Calculated properties

- SnTiPtSe6 (P-31m): HSE06+D3(BJ) calculated band gap 0.00 eV
- Hf3Pt2NiAl3 (P-62m), +2.4% uniaxial strain along [0001]: DFT-r2SCAN calculated band gap 0.00 eV
- tetragonal CdPb4S5 (cadmium lead sulfide) (I4/mmm, tetragonal): LAK calculated band gap 1.18 eV
- VCo3 (Pm-3m), +1% biaxial strain in the (111) plane: DFT-r2SCAN calculated band gap 0.00 eV
- 1T-palladium diselenide: revTPSS calculated band gap 0.00 eV [experiment: PdSe2 (Pbca): band gap 0.4 eV (powder, resistivity)]
- trigonal HfZr2S6 (hafnium zirconium sulfide) (P-31m, trigonal): evGW0@r2SCAN calculated band gap 1.98 eV
- In2Al2BP5 (Cm): DFT-HSE06 calculated band gap 1.46 eV
- cubic Cd3MgO (cadmium magnesium oxide) (Pm-3m, cubic): DFT-PBEsol calculated band gap 0.00 eV
- tetragonal Nb4Ga4BiSb3 (niobium gallium bismuth antimonide) (I4mm, tetragonal), on the lattice of Nb4Si4BiSb3: DFT-r2SCAN calculated band gap 0.00 eV
- orthorhombic Bi2TeO6 (Aea2, orthorhombic), +1.5% biaxial strain in the (001) plane, other dimensions held: SCAN calculated band gap 1.73 eV
- orthorhombic MgAgZn2Se4 (magnesium silver zinc selenide) (Ama2, orthorhombic): DFT (LDA) calculated band gap 0.00 eV
- RaSr2Pb6As6 (P-31m): DFT-HSE06 calculated band gap 0.54 eV
- MgAl2O4 spinel (Fd-3m), +1.5% uniaxial strain along [111]: AM05 calculated band gap 5.21 eV
- orthorhombic W4ReMo3Sn4 intermetallic (Amm2, orthorhombic), -0.75% biaxial strain in the (100) plane: DFT-HSE06 calculated band gap 0.00 eV
- tetragonal TaFeGa5 intermetallic (P4/mmm, tetragonal): SOGGA calculated band gap 0.00 eV
- C10H4Br2N4S4 (P21/c), at 3 GPa: HSE06+D3(BJ) calculated band gap 1.89 eV
- Cu2SnC2 (Imm2): DFT (LDA) calculated band gap 0.00 eV
- epsilon-iron monosilicide (P213, cubic), at 12 GPa: DFT-PBEsol (remark: doubtful: the gap is so narrow that the bands may be crossed or inverted) calculated band gap 0.12 eV [experiment: FeSi (B20, P213) at ambient pressure: band gap 0.06 eV (approximate value)]
- tetragonal RbTlCu2F6 (rubidium thallium copper fluoride) (I422, tetragonal), at 4 GPa: HSE03 calculated band gap 0.00 eV
- PbBi2O6 (P-31m), at 7.5 GPa: HSE06@PBE calculated band gap 0.91 eV [experiment: PbBi2O6 (PbSb2O6 type, P-31m) at ambient pressure: band gap 1.92 eV]
- tetragonal Mg4In3Ge (magnesium indium germanide) (P4/mmm, tetragonal): DFT-HSE06 calculated band gap 0.00 eV
- Zr3MoCN3 (P4/mmm): DFT-HSE06 calculated band gap 0.00 eV
- triclinic C9Fe3O9Te2 (P-1, triclinic), at 1 GPa: B1WC calculated band gap 2.69 eV
- rhombohedral LaH2Br (R-3m, rhombohedral): vdW-DF calculated band gap 2.47 eV
- tetragonal bismuth oxyselenide (Bi2O2Se) (I4/mmm, tetragonal): DFT-r2SCAN calculated band gap 0.82 eV
- trigonal InSb5Te9 (P3m1, trigonal): HSEsol calculated band gap 0.23 eV
- CsRb3Cu2Sn2 (Pm), +0.5% biaxial strain in the (010) plane: DFT-PBEsol calculated band gap 0.00 eV
- Ba3SSe2 (P-3m1), +2% biaxial strain in the (11-20) plane, other dimensions held: evGW0@PBEsol calculated band gap 3.54 eV
- epsilon1-tricopper germanide: BEEF-vdW calculated band gap 0.00 eV
- Mo3W5 (Im-3m), on the lattice of Nb3W5: DFT-PBEsol calculated band gap 0.00 eV
- SrZnIn (C2/m), on the lattice of CaZnIn: DFT-PBEsol calculated band gap 0.00 eV
- trigonal Al4Se3S (P3m1, trigonal): HSE06@PBE calculated band gap 1.97 eV